DFT results

hcp Ni in P63/mmc by GGA-PBE => largest site-resolved magnetic moment 0.67 μ_B, magnetisation μ0M 0.68 T, abs((N_↑ − N_↓)/(N_↑ + N_↓)) at EF 85 %, energetic preference for ferromagnetism over the lowest-lying alternative ordering 37.6 meV per magnetic atom [observed: Ni (Fm-3m): ordered moment = 0.62 μB (for Ni, neutron scattering), saturation magnetisation = 0.609 T (300 K)]
VIBr in Pna21 by r²SCAN => largest site-resolved magnetic moment 2.60 μ_B, magnetisation μ0M 0.41 T, energetic preference for ferromagnetism over the lowest-lying alternative ordering 5.9 meV per magnetic atom
LiMn3CrO8 in R3m by r²SCAN => largest site-resolved magnetic moment 2.52 μ_B, magnetisation μ0M 0.00 T, energetic preference for ferromagnetism over the lowest-lying alternative ordering -9 meV per magnetic atom
VO3H2 in Imm2 by r²SCAN+rVV10 => largest site-resolved magnetic moment 0.70 μ_B, magnetisation μ0M 0.00 T, energetic preference for ferromagnetism over the lowest-lying alternative ordering -4 meV per magnetic atom
Co2Cs2O5 in R-3m by r²SCAN+U => largest site-resolved magnetic moment 2.78 μ_B, magnetisation μ0M 0.00 T, energetic preference for ferromagnetism over the lowest-lying alternative ordering -533.7 meV per magnetic atom
Be2PtTi in Fm-3m by r²SCAN => largest site-resolved magnetic moment 0.24 μ_B, magnetisation μ0M 0.00 T, abs((N_↑ − N_↓)/(N_↑ + N_↓)) at EF 0.0 %, energetic preference for ferromagnetism over the lowest-lying alternative ordering -3.5 meV per magnetic atom
K5Cu3Br9 in I4mm by r²SCAN+rVV10 => largest site-resolved magnetic moment 0.34 μ_B, magnetisation μ0M 0.00 T, energetic preference for ferromagnetism over the lowest-lying alternative ordering -2 meV per magnetic atom
Co3NiH in Pm-3m by GGA-PBEsol => largest site-resolved magnetic moment 1.37 μ_B, magnetisation μ0M 1.35 T, abs((N_↑ − N_↓)/(N_↑ + N_↓)) at EF 64 %, energetic preference for ferromagnetism over the lowest-lying alternative ordering 105 meV per magnetic atom
Ti3Li3Cl14 in P1 by r²SCAN+U (remark: the magnetic order is undecided) => largest site-resolved magnetic moment 0.81 μ_B, magnetisation μ0M 0.02 T, energetic preference for ferromagnetism over the lowest-lying alternative ordering 0.0 meV per magnetic atom
Co3O5 in C2/c by r²SCAN+U (remark: the magnetic order is undecided) => largest site-resolved magnetic moment 0.36 μ_B, magnetisation μ0M 0.17 T, energetic preference for ferromagnetism over the lowest-lying alternative ordering 1 meV per magnetic atom
RuMg8Gd in P4/mmm by GGA-PBE => largest site-resolved magnetic moment 6.98 μ_B, magnetisation μ0M 0.37 T, abs((N_↑ − N_↓)/(N_↑ + N_↓)) at EF 0.0 %, energetic preference for ferromagnetism over the lowest-lying alternative ordering 0.0 meV per magnetic atom
Pt2Ni3Co3Mn8 in Pm-3m by r²SCAN => largest site-resolved magnetic moment 3.62 μ_B, magnetisation μ0M 2.09 T, abs((N_↑ − N_↓)/(N_↑ + N_↓)) at EF 90 %, energetic preference for ferromagnetism over the lowest-lying alternative ordering 122.8 meV per magnetic atom
InCrVZr in F-43m by r²SCAN+rVV10 => largest site-resolved magnetic moment 3.51 μ_B, magnetisation μ0M 0.00 T, energetic preference for ferromagnetism over the lowest-lying alternative ordering -658 meV per magnetic atom
V2O3F in Imma by HSE06+D3 => largest site-resolved magnetic moment 1.49 μ_B, magnetisation μ0M 0.56 T, energetic preference for ferromagnetism over the lowest-lying alternative ordering 14 meV per magnetic atom
CoLi2F6 in P42/mnm by r²SCAN => largest site-resolved magnetic moment 0.80 μ_B, magnetisation μ0M 0.00 T, energetic preference for ferromagnetism over the lowest-lying alternative ordering -2 meV per magnetic atom
Cr3Zr2Si3H in P4/nmm by r²SCAN => largest site-resolved magnetic moment 2.60 μ_B, magnetisation μ0M 0.00 T, abs((N_↑ − N_↓)/(N_↑ + N_↓)) at EF 0.0 %, energetic preference for ferromagnetism over the lowest-lying alternative ordering -315.9 meV per magnetic atom
Cr5CsTe3Se5 in Cm by r²SCAN => largest site-resolved magnetic moment 3.03 μ_B, magnetisation μ0M 0.50 T, abs((N_↑ − N_↓)/(N_↑ + N_↓)) at EF 100 %, energetic preference for ferromagnetism over the lowest-lying alternative ordering -0.2 meV per magnetic atom
Co17Zr2 in R-3m by r²SCAN => largest site-resolved magnetic moment 1.92 μ_B, magnetisation μ0M 1.40 T, abs((N_↑ − N_↓)/(N_↑ + N_↓)) at EF 52 %, energetic preference for ferromagnetism over the lowest-lying alternative ordering 182 meV per magnetic atom
NaAgCuFeO4 in P3m1 by r²SCAN+U => largest site-resolved magnetic moment 4.00 μ_B, magnetisation μ0M 0.39 T, energetic preference for ferromagnetism over the lowest-lying alternative ordering -5 meV per magnetic atom
VNaCs2F6 in R-3m by r²SCAN => largest site-resolved magnetic moment 1.54 μ_B, magnetisation μ0M 0.00 T
WMn4N5 in P63/mmc by r²SCAN => largest site-resolved magnetic moment 3.66 μ_B, magnetisation μ0M 0.00 T, abs((N_↑ − N_↓)/(N_↑ + N_↓)) at EF 0.0 %, energetic preference for ferromagnetism over the lowest-lying alternative ordering -132 meV per magnetic atom
Cr8Tl4O25 in P1 by r²SCAN+U => largest site-resolved magnetic moment 2.27 μ_B, magnetisation μ0M 0.00 T, energetic preference for ferromagnetism over the lowest-lying alternative ordering -5 meV per magnetic atom
BeMnSiTe4 in I-4 by r²SCAN+rVV10 => largest site-resolved magnetic moment 4.36 μ_B, magnetisation μ0M 0.00 T, energetic preference for ferromagnetism over the lowest-lying alternative ordering -6 meV per magnetic atom
Na2BaMnP2O8 in P-3m1 by r²SCAN+U (remark: the magnetic order is undecided) => largest site-resolved magnetic moment 4.27 μ_B, magnetisation μ0M 0.00 T, energetic preference for ferromagnetism over the lowest-lying alternative ordering -2 meV per magnetic atom
Ga2Ni5Lu12 in Imm2 by r²SCAN => largest site-resolved magnetic moment 0.13 μ_B, magnetisation μ0M 0.03 T, abs((N_↑ − N_↓)/(N_↑ + N_↓)) at EF 7 %, energetic preference for ferromagnetism over the lowest-lying alternative ordering 6 meV per magnetic atom
K2FeAuF6 in I4/mmm by r²SCAN+U => largest site-resolved magnetic moment 4.02 μ_B, magnetisation μ0M 0.00 T, energetic preference for ferromagnetism over the lowest-lying alternative ordering -17.7 meV per magnetic atom
OsRbCl6 in F-43m by r²SCAN+rVV10 => largest site-resolved magnetic moment 1.64 μ_B, magnetisation μ0M 0.00 T, energetic preference for ferromagnetism over the lowest-lying alternative ordering -22 meV per magnetic atom
Mo2Rb3Cl9 in R3m by r²SCAN+rVV10 => largest site-resolved magnetic moment 1.65 μ_B, magnetisation μ0M 0.00 T
TiCrCs2Cl6 in C2/m by r²SCAN+U (remark: the magnetic order is undecided) => largest site-resolved magnetic moment 3.43 μ_B, magnetisation μ0M 0.00 T, energetic preference for ferromagnetism over the lowest-lying alternative ordering -87.1 meV per magnetic atom
K3MnO3I in P63/m by r²SCAN+rVV10 => largest site-resolved magnetic moment 2.40 μ_B, magnetisation μ0M 0.00 T, energetic preference for ferromagnetism over the lowest-lying alternative ordering -165 meV per magnetic atom
FeBi2AgS5 in P2/m by r²SCAN => largest site-resolved magnetic moment 3.38 μ_B, magnetisation μ0M 0.00 T, energetic preference for ferromagnetism over the lowest-lying alternative ordering -428.4 meV per magnetic atom
FeMn2SiO5 in P-1 by r²SCAN+U => largest site-resolved magnetic moment 4.18 μ_B, magnetisation μ0M 0.00 T, energetic preference for ferromagnetism over the lowest-lying alternative ordering -54 meV per magnetic atom